Computed values

With r2SCAN, we obtain for Pb5S4Se (R-3m) a lattice constant a of 4.253 Å, a lattice constant c of 52.08 Å, a density of 7.591 g/cm³ and a mean distance to the nearest neighbour of 2.999 Å. With PET-OMat-S (machine-learned potential), we obtain for Rb2AuBr (R3m) a bulk modulus of 10 GPa. As measured, TiPdGe (P-62m) has a volume of 15.52 Å³/atom (293 K, diffraction). With PET-OMat-S (machine-learned potential), we obtain for half-Heusler TiPdGe a volume of 17.6 Å³/atom. As measured, unstrained MgTe (F-43m) has a band gap of 3.5 eV (quoted in the Experimental column of Table 1). With HSE06, we obtain for NiAs-type magnesium telluride (P63/mmc) (under biaxial strain of +3% in the (11-20) plane, other dimensions fixed) a calculated band gap of 1.43 eV. Calculations on Mo2Al3 (C2/m) with HSE06 yield a calculated band gap of 0.00 eV. With mBEEF, we obtain for Rh2Al3 (I4/mmm) a calculated band gap of 0.00 eV. Measurements on LaMg (Pm-3m) find a volume of 31.17 Å³/atom (diffraction). Calculations on LaMg (Cmcm) with r2SCAN yield a volume of 32.0 Å³/atom. With Stillinger-Weber (force field), we obtain for HgZn4Se4Te (Imm2) (remark: without LO-TO splitting) a top optical phonon of 329 cm-1.